DFT results

Within rev-vdW-DF2, monoclinic VSnS2Se2 (space group Pm) (+1.5% biaxial strain parallel to (100)) is found to have an a of 5.671 Å, a length of lattice vector b of 3.579 Å, a lattice parameter c of 6.576 Å, a density of 4.875 g cm⁻³, a mean nearest-neighbor separation of 2.456 Å and a distance from selenium to the closest atom in its first coordination shell of 2.412 Å.

Sr2FeNbO6 (space group C2/m) (+2.4% uniaxial strain along [010]) was studied in HSE06 (remark: not the ground state), where its a equals 9.639 Å, its length of lattice vector b equals 5.733 Å, its lattice parameter c equals 5.594 Å, its density equals 5.542 g cm⁻³, its mean nearest-neighbor separation equals 2.093 Å and its distance from iron to the closest atom in its first coordination shell equals 1.992 Å.

Ni3AgSn2Sb (space group Cm) (-3% biaxial strain in the (100) plane) was studied in r2SCAN, where its a equals 12.48 Å, its length of lattice vector b equals 4.000 Å, its lattice parameter c equals 4.901 Å, its density equals 9.016 g cm⁻³, its mean nearest-neighbor separation equals 2.511 Å and its distance from nickel to the closest atom in its first coordination shell equals 2.461 Å.

Within HSE06+D3, triclinic C2H8ClNOGe (space group P-1) (under 1.5 GPa) is found to have an a of 5.548 Å, a length of lattice vector b of 6.212 Å, a lattice parameter c of 8.623 Å, a density of 2.026 g cm⁻³, a mean nearest-neighbor separation of 1.310 Å and a distance from hydrogen to the closest atom in its first coordination shell of 1.087 Å.

PdCo2PtGe2 (space group P3m1) was studied in r2SCAN, where its a equals 4.026 Å, its lattice parameter c equals 5.827 Å, its density equals 11.47 g cm⁻³ and its mean nearest-neighbor separation equals 2.399 Å.

Within r2SCAN, chalcopyrite CdSnAs2 is found to have an a of 6.146 Å, a lattice parameter c of 12.03 Å, a density of 5.569 g cm⁻³, a mean nearest-neighbor separation of 2.634 Å, a distance from cadmium to the closest atom in its first coordination shell of 2.659 Å and a longest Cd–X distance (X = first-shell neighbor) of 2.659 Å. Experiment gives CdSnAs2 (I-42d) a = 6.094, c = 11.918 Å (chalcopyrite, x-ray diffraction) and a density of 5.72 g/cm³ (chalcopyrite).

Within HSE06, Ba2LaTaO6 (space group P21/c) (-1.2% biaxial strain in the (010) plane) is found to have an a of 6.061 Å, a length of lattice vector b of 6.159 Å, a lattice parameter c of 10.39 Å, a density of 7.224 g cm⁻³, a mean nearest-neighbor separation of 2.163 Å and a distance from lanthanum to the closest atom in its first coordination shell of 2.356 Å.

Within r2SCAN, Y3Tl (space group Pm-3m) (-0.75% biaxial strain in the (111) plane) is found to have an a of 4.842 Å, a density of 6.893 g cm⁻³, a mean nearest-neighbor separation of 3.409 Å, a distance from yttrium to the closest atom in its first coordination shell of 3.409 Å, a longest Y–X distance (X = first-shell neighbor) of 3.438 Å and an εzz (z normal to the (111) plane) of 0.525 %.

Within PBEsol, orthorhombic Ti2FeIr2PdZnGa (space group I2_12_12_1) (uniaxially strained by -1.2% along [100]) is found to have an a of 5.816 Å, a length of lattice vector b of 5.749 Å, a lattice parameter c of 12.98 Å, a density of 11.90 g cm⁻³, a mean nearest-neighbor separation of 2.577 Å and a distance from zinc to the closest atom in its first coordination shell of 2.585 Å.

Within r2SCAN, tetragonal Mg8Ag6AlSn (space group I4/mmm) (remark: doubtful: the k-mesh, or the interpolation on it, may be too coarse) is found to have an a of 4.707 Å and a lattice parameter c of 27.18 Å.

orthorhombic Ti2Ru7 (space group Fmmm) was studied in r2SCAN, where its a equals 4.649 Å, its length of lattice vector b equals 9.037 Å, its lattice parameter c equals 12.47 Å, its density equals 10.19 g cm⁻³, its mean nearest-neighbor separation equals 2.503 Å and its distance from titanium to the closest atom in its first coordination shell equals 2.726 Å.

monoclinic Ba2GeSe4 (space group P2_1/m) (+2% biaxial strain parallel to (100)) was studied in r2SCAN, where its a equals 6.966 Å, its length of lattice vector b equals 7.282 Å, its lattice parameter c equals 9.385 Å, its density equals 4.911 g cm⁻³, its mean nearest-neighbor separation equals 2.623 Å and its distance from germanium to the closest atom in its first coordination shell equals 2.349 Å. Measurements on Ba2GeSe4 (P21/m) find a = 6.996, b = 7.094, c = 9.174 Å (diffraction structure determination, on the paper's own axes).